[DFT (r2SCAN)] ZnPbPAs in R3m: volume = 25.2 Å³/atom
[DFT (r2SCAN)] In5As2Sb3 in Imm2, -1.5% biaxial strain in the (001) plane: volume = 31.9 Å³/atom
[hybrid DFT (HSE06)] intermetallic Mo3Rh2Pt in P-6m2: volume = 14.5 Å³/atom
[MS1] Y2CS in R3m, -1.5% biaxial strain in the (11-20) plane: volume = 18.9 Å³/atom
[hybrid DFT (HSE06)] intermetallic Ba2Cu3 in R-3m: volume = 30.3 Å³/atom
[PET-OMat-S (machine-learned potential)] beta-silver aluminate, (001) plane strained biaxially by -3.6%: volume = 12.7 Å³/atom; vs expt.: unstrained AgAlO2 (Pna21): volume = 12.73 Å³/atom (diffraction)
[DFT (r2SCAN)] barium magnesium antimonide (Ba2MgSb2) in P-3m1: volume = 39.5 Å³/atom
[DFT (LDA)] Cl (chlorine) in P21/c, 4.5 GPa: volume = 19.3 Å³/atom; vs expt.: Cl (Cmce) at ambient pressure: volume = 27.53 Å³/atom (22 K, diffraction)
[GAM] B11 CuTi, (100) plane strained biaxially by +2.4%: volume = 15.1 Å³/atom; vs expt.: unstrained CuTi (P4/nmm): volume = 14.22 Å³/atom (diffraction)
[DFT (r2SCAN)] intermetallic V4Pd in Fmmm: volume = 13.6 Å³/atom
[PET-OMAD-S (machine-learned potential)] intermetallic CuGaSn in F-43m: volume = 18.7 Å³/atom
[optPBE-vdW] intermetallic Zn2InHgAl2 in P4mm: volume = 20.2 Å³/atom